Q: What does PBE+D2 give for VO2 (I4/m) (remark: doubtful: it includes the strain energy of another functional's geometry)?
A: The E_f is -2.35 eV atom⁻¹.
When V2O4 (alpha, P21/c) is measured, the formation enthalpy is -1427.2 kJ/mol (298 K).

Q: What does r²SCAN give for ordered W₀.₃₇₅Mo₀.₆₂₅N (No. 187) (uniaxially strained by +1.5% along [0001], zero transverse strain)?
A: The avg. NN distance r_NN is 2.169 Å, the shortest W–neighbor distance in the first coordination shell is 2.145 Å and the maximum distance from W to its first-shell neighbors is 2.288 Å.

Q: What does PBE+D3(BJ) give for TaWS4 (P-6m2) (-1% biaxial strain in the (0001) plane)?
A: The density of electronic states g(E) within roughly 0.2 eV on either side of the Fermi level is 0.382 states/eV per atom, the ΔE vs. the undeformed cell is 3.444 meV per atom and the mean in-plane normal stress in the tension-positive convention is -2.928 GPa.

Q: What does GGA-PBEsol give for Sn3C2Ge (I-4m2) (+2% uniaxial strain along [110])?
A: The lattice parameter a is 3.824 Å, the lattice parameter c is 16.11 Å, the theoretical density is 6.386 g cm⁻³, the avg. NN distance r_NN is 2.292 Å, the shortest C–neighbor distance in the first coordination shell is 2.233 Å and the maximum distance from C to its first-shell neighbors is 2.256 Å.

Q: What does GGA-PBE give for MnGaGe (P4/nmm) (-1% biaxial strain in the (100) plane)?
A: The total magnetic moment per atom is 0.59 Bohr magnetons per atom.
As measured, unstrained MnGaGe (P4/nmm) has a saturation moment per atom of 0.5533 μB (4.2 K, saturation magnetization).

Q: What does GGA-PBE give for Ti4VCN4 (R3m) (-1% uniaxial strain along [0001])?
A: The cell volume per atom is 9.5 Å³ per atom.

Q: What does rev-vdW-DF2 give for CdSiSe₂ (No. 187) (uniaxial strain ∥ [0001]: -1%)?
A: The density of electronic states g(E) within roughly 0.2 eV on either side of the Fermi level is 0.250 states/eV per atom, the ΔE vs. the undeformed cell is 0.569 meV per atom and the applied uniaxial stress (σ > 0 for tension) is -0.665 GPa.

Task: estimate the GGA-PBEsol result for a sheet of ZrSe2.
Answer: lattice parameter a 3.742 Å, avg. NN distance r_NN 2.676 Å, z_max − z_min of the atomic positions 3.159 Å, shortest Zr–neighbor distance in the first coordination shell 2.676 Å and maximum distance from Zr to its first-shell neighbors 2.676 Å